Mo13O33 (space group C2) by HSE06 -> largest atomic moment 0.47 μB, magnetisation 0.00 T
trigonal Sc15MoC8 (space group P3m1) by r²SCAN -> largest atomic moment 0.27 μB, magnetisation 0.05 T, size of the spin polarisation at Fermi level 34 %, lead of parallel spins over the best other order 8 meV per magnetic atom
monoclinic Ba2VO(PO4)2 (space group C2/c) by r2SCAN+U (remark: the magnetic order is undecided) -> largest atomic moment 0.71 μB, magnetisation 0.05 T, lead of parallel spins over the best other order 0.0 meV per magnetic atom
cubic Sc6Mg2O (space group Fm-3m) by r²SCAN (remark: the magnetic order is undecided) -> largest atomic moment 0.09 μB, magnetisation 0.07 T, size of the spin polarisation at Fermi level 22 %, lead of parallel spins over the best other order 1 meV per magnetic atom
tetragonal Ti2NbZn (space group I4/mmm) by r²SCAN (remark: the magnetic order is undecided) -> largest atomic moment 0.32 μB, magnetisation 0.12 T, size of the spin polarisation at Fermi level 11 %, lead of parallel spins over the best other order 0.0 meV per magnetic atom
rhombohedral Nb6Cu7 (space group R-3m) by r²SCAN -> largest atomic moment 0.67 μB, magnetisation 0.14 T, size of the spin polarisation at Fermi level 3 %, lead of parallel spins over the best other order 33 meV per magnetic atom
hexagonal Mo31SiS64 (space group P-6m2) by r2SCAN+rVV10 -> largest atomic moment 0.25 μB, magnetisation 0.00 T, lead of parallel spins over the best other order -3 meV per magnetic atom
AgBi15Ge16Te48 (space group C2) by r2SCAN+rVV10 (remark: the magnetic order is undecided) -> largest atomic moment 0.13 μB, magnetisation 0.00 T, size of the spin polarisation at Fermi level 10 %
tetragonal La4Bi2O (space group P4/nmm) by r2SCAN+rVV10 (remark: the magnetic order is undecided) -> largest atomic moment 0.35 μB, magnetisation 0.08 T, size of the spin polarisation at Fermi level 3 %
UIrAl (space group P-62m) by r2SCAN+rVV10 -> largest atomic moment 1.94 μB, magnetisation 0.00 T, size of the spin polarisation at Fermi level 0.00 %, lead of parallel spins over the best other order -5 meV per magnetic atom [lab value: ordered moment = 0.93 μB (for U, neutron diffraction), net moment = 0.32 μB/atom (at a low temperature, by magnetisation measurements, on a single crystal)]
orthorhombic Co6Ga5Ge (space group Cmmm) by r²SCAN -> largest atomic moment 0.82 μB, magnetisation 0.00 T, size of the spin polarisation at Fermi level 0.00 %, lead of parallel spins over the best other order -21 meV per magnetic atom
hübnerite (MnWO4) by r2SCAN+U+rVV10 -> largest atomic moment 4.16 μB, magnetisation 0.00 T, lead of parallel spins over the best other order -6 meV per magnetic atom [lab value: ordered moment = 4.42 μB (for Mn)]
tetragonal SnVO4 (space group I4_1md) by r2SCAN+U+rVV10 -> largest atomic moment 0.84 μB, magnetisation 0.00 T, lead of parallel spins over the best other order -1 meV per magnetic atom
monoclinic Mn3O5(OH) (space group Cm) by r²SCAN -> largest atomic moment 3.11 μB, magnetisation 0.51 T, lead of parallel spins over the best other order -25 meV per magnetic atom
trigonal PtAl35N36 (space group P3m1) by r²SCAN -> largest atomic moment 0.32 μB
orthorhombic CoIr2 (space group Immm) by r²SCAN (remark: the magnetic order is undecided) -> largest atomic moment 1.77 μB, magnetisation 0.48 T, size of the spin polarisation at Fermi level 1 %, lead of parallel spins over the best other order 0.0 meV per magnetic atom